DFT results

DFT-PBEsol gives Zr2PbO3 in P-6m2 (at 3 GPa) a lattice constant a of 3.108 Å, a lattice constant c of 9.914 Å, a density of 8.763 g/cm³, a mean distance to the nearest neighbour of 2.306 Å, a shortest distance from Pb to its first shell of neighbours of 2.913 Å and a longest distance from Pb to its first shell of neighbours of 3.108 Å.
DFT-PBEsol gives GaInAsSb in Pmm2 ((001) plane strained biaxially by +0.75%) an energy relative to the unstrained cell of 0.615 meV/atom and a mean in-plane stress, positive in tension of 0.568 GPa.
DFT-PBE predicts that AlIn₂N₂As in P3m1 has a lowest optical phonon at the zone centre (negative if imaginary) of 29.12 cm⁻¹.
DFT-PBE gives AlIn2GaN4 in Cm (+0.75% shear strain between [010] and [100]) a mean distance to the nearest neighbour of 1.992 Å, a shortest distance from Al to its first shell of neighbours of 1.887 Å and a longest distance from Al to its first shell of neighbours of 1.989 Å.
DFT (LDA) gives S in P3121 a density of 2.505 g/cm³, a mean distance to the nearest neighbour of 2.081 Å, a lattice constant a of 4.081 Å, a lattice constant c of 4.421 Å and a mean distance from the S site to its 2 nearest neighbours of 2.081 Å. In the lab, S (S8 molecular solid, Fddd) shows a density of 2.07 g/cm³ (298 K).
DFT-PBEsol gives intermetallic V₃PtZn₈ in P4/mmm (remark: not the ground state; doubtful: it includes the strain energy of another functional's geometry) a formation energy of -0.12 eV per atom.
DFT-r2SCAN predicts that CsNaSe (cesium sodium selenide) in F4̄3m has a volume of 40.7 Å³ per atom. Experimentally, CsNaSe (P4/nmm) has a volume of 33.56 Å³/atom (diffraction).
DFT-PBEsol gives V₂STe₂ in P6̄m2 (alternating spin-up and spin-down (0001) planes) a density of 6.070 g/cm³ and a mean distance to the nearest neighbour of 2.489 Å.